Simulation summary

BaAlSiH [#156] was studied in PBEsol, where its volume per atom equals 20.5 Å3/atom. Within rev-vdW-DF2, Al2Se2Te [R3m] is found to have a volume per atom of 23.9 Å3/atom. MgY2NiAg [#65] (ε_biax = +1.5% in the (100) plane) was studied in PBEsol, where its volume per atom equals 21.9 Å3/atom. AsSb3Se3Te3 [Cm] (at 4 GPa) was studied in PBE+D3(BJ), where its volume per atom equals 25.5 Å3/atom. Ba2SrZrTi2O9 [#65] was studied in PBE, where its volume per atom equals 13.5 Å3/atom. Cd6S5Te [#156] was studied in Stillinger-Weber (force field), where its volume per atom equals 26.2 Å3/atom. Mo2Ru2CN3 [P3m1] (at 8 GPa) was studied in PBE, where its volume per atom equals 10.1 Å3/atom. Cd2SeTe [#21] (P-4m2 configuration) was studied in bond-order (force field), where its volume per atom equals 30.6 Å3/atom. Within PBE+U, Zn2Fe2Nb2O9 [#9] is found to have a volume per atom of 11.7 Å3/atom. IrCo2Cu2Al10 [#99] (ε_biax = +1% in the (001) plane) was studied in RPBE, where its volume per atom equals 16.7 Å3/atom. Within optB86b-vdW, rock-salt RbF is found to have a volume per atom of 22.2 Å3/atom. Experiment gives it a volume of 22.43 Å³/atom (diffraction). NiTeSe [#156] (uniaxial [0001] strain of -1%) was studied in PBE, where its volume per atom equals 21.1 Å3/atom. Within PBE, NbTi3Si2Ge2 [#6] (ε_biax = -1.5% in the (001) plane) is found to have a volume per atom of 15.5 Å3/atom. Within r2SCAN, HfWC [P3m1] is found to have a volume per atom of 14.0 Å3/atom. CdSnO3 [#155] (under 5 GPa) was studied in PBE, where its volume per atom equals 13.2 Å3/atom. Li5BiO [#216] was studied in r2SCAN+D4, where its volume per atom equals 17.4 Å3/atom. Cs2AgSbBr6 double perovskite [Fm-3m] (-2% biaxial strain in the (001) plane) was studied in PET-OMat-S (machine-learned potential), where its volume per atom equals 36.2 Å3/atom. Within EAM (force field), CoPdNi2 [#160] is found to have a volume per atom of 12.2 Å3/atom. Within PBE, HfZr2TiO8 [#6] (uniaxial [100] strain of +1.2%) is found to have a volume per atom of 20.3 Å3/atom. WMo5N6 [#164] was studied in PET-OMAD-S (machine-learned potential), where its volume per atom equals 9.8 Å3/atom. InAlAsSb [#25] was studied in r2SCAN+D3(BJ), where its volume per atom equals 28.3 Å3/atom. ZrV4Ni5Sn5 [#160] was studied in PBE, where its volume per atom equals 17.3 Å3/atom. Within LDA, Ge2SiN4 [#6] (uniaxial [010] strain of -1%) is found to have a volume per atom of 11.4 Å3/atom. HfTaSi2 [#25] (under 2.5 GPa) was studied in PBE, where its volume per atom equals 16.4 Å3/atom. W5GeSi9 [#44] (uniaxial [010] strain of -2.4%) was studied in PBEsol, where its volume per atom equals 13.4 Å3/atom. cubic ScN (ε_biax = -2% in the (001) plane) was studied in PBE, where its volume per atom equals 11.1 Å3/atom. In the lab, unstrained ScN (Fm-3m) shows a volume of 11.39 Å³/atom (diffraction). Zn5S3Te2 [#5] (uniaxial [010] strain of +3%) was studied in Stillinger-Weber (force field), where its volume per atom equals 23.5 Å3/atom. Within optB88-vdW, HfTiC2 [#166] is found to have a volume per atom of 11.4 Å3/atom. Within PBE+U, Li2AgCrF6 [P21/c] is found to have a volume per atom of 12.3 Å3/atom. Within PBEsol, GaAlSb2 [#160] is found to have a volume per atom of 29.0 Å3/atom. Within PBE, Ge5Si7 [#156] (ε_biax = -1% in the (10-10) plane) is found to have a volume per atom of 21.4 Å3/atom. fcc Au was studied in PBE, where its volume per atom equals 17.9 Å3/atom. When it is measured, the volume is 16.96 Å³/atom (diffraction).